{"formula": "Sr3VO4", "sg": "Pm-3m", "xc": "vdW-DF-C09", "largest atomic spin magnetic moment [μB]": 2.672}
{"formula": "CuMnO2", "sg": "C2/m", "experiment": "ordered moment = 3.03 μB (for Mn, roughly, at 4 K, by neutron diffraction, on a powder)", "xc": "WC", "remark": "not the ground state", "largest atomic spin magnetic moment [μB]": 3.481}
{"formula": "Ag3CoF6", "sg": "R-3", "xc": "PBE+U", "largest atomic spin magnetic moment [μB]": 3.200}
{"formula": "MgNiCr4O8", "sg": "F-43m", "case": "(111) plane strained biaxially by +3.6%, remaining dimensions unchanged", "xc": "DFT (PBEsol)", "remark": "doubtful: a reported test of magnetic order or of stability may not show what is said of it", "largest atomic spin magnetic moment [μB]": 2.389}
{"formula": "MnVAs2Br2", "sg": "Pm", "xc": "DFT (PBEsol)", "largest atomic spin magnetic moment [μB]": 2.946}
{"formula": "Na2LaNdO4", "sg": "I-4m2", "case": "+3% uniaxial strain along [110], other dimensions held", "xc": "DFT (PBEsol)", "remark": "doubtful: the cells may be in different spin or electronic states, so their differences needn't come from the stated change", "largest atomic spin magnetic moment [μB]": 2.835, "strain energy per atom [meV per atom]": -29.04}
{"formula": "CsVI3", "sg": "P63/mmc", "case": "ferromagnetically ordered", "experiment": "CsVI3 (CsNiCl3 type, P63/mmc): ordered moment = 1.6 μB (for V, extrapolated to 0 K)", "xc": "HSE03", "largest atomic spin magnetic moment [μB]": 2.675}
{"formula": "Fe2Co2PdNi", "sg": "Cm", "xc": "DFT-LDA", "largest atomic spin magnetic moment [μB]": 2.606}
{"formula": "cubic CaVO3", "sg": "Pm-3m", "case": "at 3 GPa", "xc": "PBE+U", "remark": "doubtful", "largest atomic spin magnetic moment [μB]": 1.101}
{"formula": "Na5CoSO2", "sg": "P4/mmm", "xc": "PBE+U", "largest atomic spin magnetic moment [μB]": 1.925}
{"formula": "Na2MnGeS4", "sg": "I-42m", "xc": "DFT (PBEsol)", "largest atomic spin magnetic moment [μB]": 4.062}
{"formula": "RbFeTe2", "sg": "C2/c", "case": "biaxially strained by +0.75% in the (100) plane", "xc": "DFT (r2SCAN)", "largest atomic spin magnetic moment [μB]": 3.326}
{"formula": "MnZnO2", "sg": "Pmc21", "xc": "optB88-vdW", "largest atomic spin magnetic moment [μB]": 4.523}
{"formula": "Cs4CdNi3F12", "sg": "R-3m", "case": "biaxially strained by +1.2% in the (0001) plane", "xc": "DFT (PBEsol)", "largest atomic spin magnetic moment [μB]": 1.673, "strain energy per atom [meV per atom]": 0.846, "average in-plane normal stress (+ tensile, − compressive) [GPa]": 0.995}
{"formula": "Ba4NiRe2O12", "sg": "R3m", "xc": "PBE+U", "largest atomic spin magnetic moment [μB]": 1.770}
{"formula": "TlNiO2", "sg": "P63/mmc", "xc": "PBE+U", "largest atomic spin magnetic moment [μB]": 1.720}